First-principles data

S3SrY2 (P-3m1, No. 164), P3m1 site ordering, fraction of unlike pairs = 33% / r²SCAN / volume 22.8 Å³/atom
Ge2In2O7 (C2/m, No. 12), external pressure of 9 GPa / DFT-LDA / volume 11.9 Å³/atom [expt.: Ge2In2O7 (C2/m) at ambient pressure: volume = 12.54 Å³/atom (diffraction)]
CoF6K2 (Fm-3m, No. 225) / GGA-PBEsol (remark: doubtful) / volume 14.5 Å³/atom
Cu2KRb3Sb2 (Pm, No. 6) / BEEF-vdW / volume 37.7 Å³/atom
Hf2O8SiSn (P2/m, No. 10) / r²SCAN / volume 11.2 Å³/atom
AsCaP2 (P-1, No. 2) / PET-OMAD-S (machine-learned potential) / volume 20.8 Å³/atom
GeMg2O6Si (Cc, No. 9), uniaxial strain ε = +1.2% along [001] / r²SCAN / volume 10.6 Å³/atom
O5TaV (P-1, No. 2) / GGA-PBEsol / volume 11.0 Å³/atom [expt.: O5TaV (Pnma): volume = 16.19 Å³/atom (diffraction)]
TaW3Te8 (P-6m2) / rev-vdW-DF2 / volume 25.8 Å³/atom
GeSi3Sn2 (P3m1, No. 156) / AM05 / volume 25.0 Å³/atom
Fe2ScTi (P4/mmm, No. 123) / GGA-PBEsol / volume 13.5 Å³/atom
LaF3 (P63/m) / HSEsol / volume 16.1 Å³/atom [expt.: LaF3 (P-3c1): volume = 13.80 Å³/atom (diffraction)]